Simulation summary

PET-OMat-S (machine-learned potential) run on Hg₅ZnS₂Te₄ in P3m1, #156, ε = +2% along [11̄00], all other strain components zero finished: energy relative to the unstrained cell = 2.444 meV/atom, uniaxial stress, positive in tension = 1.165 GPa
HSE run on Sn₅Se₇ in C2/m, #12 (remark: doubtful: it includes the strain energy of another functional's geometry) finished: formation energy = -0.37 eV per atom
r²SCAN run on Y₂ScZn₆Al₆ in Fmmm, #69 finished: density of states within about 0.4 eV of the Fermi level = 0.261 states/eV per atom, shear modulus (Hill average) = 57.51 GPa, Young's modulus (Hill average) = 142.2 GPa, Poisson's ratio (Hill average) = 0.237, longitudinal speed of sound in a polycrystal = 5.871 km/s, transverse speed of sound in a polycrystal = 3.448 km/s
SevenNet-l3i5 (machine-learned potential) run on Mg₃TeSe₂ in Immm, #71 finished: bulk modulus = 54 GPa
BEEF-vdW run on HfTa₂VC₃ in R3m, #160, biaxially strained by -2% in the (0001) plane finished: volume = 12.0 Å³ per atom
PET-OMat-S (machine-learned potential) run on HfPdP in P-62m (remark: without LO-TO splitting) finished: highest zone-center phonon frequency = 324 cm⁻¹
LDA run on Cs2Rb2KCuP2 in R-3m finished: calculated smallest direct gap = 0.675 eV
r²SCAN run on Co₂Ag₂Cu₃ in I4mm, #107 finished: calculated band gap = 0.00 eV
LDA run on SrScO₃ in Pm3̄m, #221 finished: calculated band gap = 0.00 eV
OFR2 run on WCr₃P₆Sb₂ in Cm, #8 (remark: doubtful: the average over energy may be far from the value at the Fermi level itself, and can even change the other way) finished: density of states within about 0.4 eV of the Fermi level = 0.340 states/eV per atom
HSE run on Cs₃H₂F in Cmcm, #63 finished: calculated band gap = 3.67 eV
GGA-PBEsol run on Sn6TeSe in Pmm2, -1.6% biaxial strain in the (010) plane finished: mean in-plane stress, positive in tension = -2.401 GPa
GGA-PBEsol run on Sr2MnWO6 in P21/c, +0.8% biaxial strain in the (100) plane (remark: not the ground state) finished: volume = 12.7 Å³ per atom [measured: unstrained Sr2MnWO6 (P21/c): volume = 12.92 Å³/atom (diffraction)]
HSEsol run on Sc2C in P-3m1, -1.5% biaxial strain in the (0001) plane finished: volume = 17.1 Å³ per atom
r²SCAN run on Ti₆SiC₂ in P6̄, #174 finished: calculated band gap = 0.00 eV
HSE run on KAc₂OsSe₆ in Fm3̄m, #225 finished: density of states within about 0.2 eV of the Fermi level = 0.134 states/eV per atom, spin polarisation near the Fermi level = -92.54 %, largest spin moment on one atom = 1.816 μB
GGA-PBEsol run on CsRbMgCrH₆ in P3m1, #156, antiferromagnetic order between adjacent (101̄0) planes finished: net magnetic moment = 0.00 μB per atom
EAM (force field) run on NiCu₇ in I4/mmm, #139 (remark: without LO-TO splitting) finished: highest zone-center phonon frequency = 284 cm⁻¹
r²SCAN-L run on ScPd₆Si₂ in P6̄2m, #189 finished: density of states within about 0.2 eV of the Fermi level = 0.232 states/eV per atom
HSE06+D3 run on MoS₂ in P6̄m2, #187 finished: calculated band gap = 1.67 eV
r²SCAN+rVV10 run on Ti5Ni4Pt in P4/mmm finished: density of states within about 0.2 eV of the Fermi level = 1.166 states/eV per atom
LDA run on BaSrCa₂Zn₄Sn₄ in C2/m, #12 (remark: doubtful: it relaxed to a cell whose proportions differ from the given one's by over 8%) finished: volume = 24.6 Å³ per atom
GGA-PBEsol run on Fe₂Co₉Cu in P4/mmm, #123 finished: volume = 10.6 Å³ per atom
GGA-PBEsol run on TiMnRh₂ in P4/mmm, #123 (remark: not the ground state) finished: orbital moment of the most magnetic element = 0.022 μB